r2SCAN meta-GGA gives Nb2Ti3W3N8 [#156] (biaxial ε∥ = +2%, (0001) plane) a volume of 10.5 Å³/atom. Tersoff (force field) predicts that GeSi7 [#146] (biaxial ε∥ = +1.6%, (0001) plane) has a volume of 19.0 Å³/atom. DFT (PBE) gives CaPd2As2 [#139] a volume of 19.5 Å³/atom. DFT (PBEsol) predicts that rhombohedral germanium telluride (under an applied pressure of 1.5 GPa) has a volume of 25.4 Å³/atom. When GeTe (Fm-3m) at ambient pressure is measured, the volume is 26.81 Å³/atom (diffraction).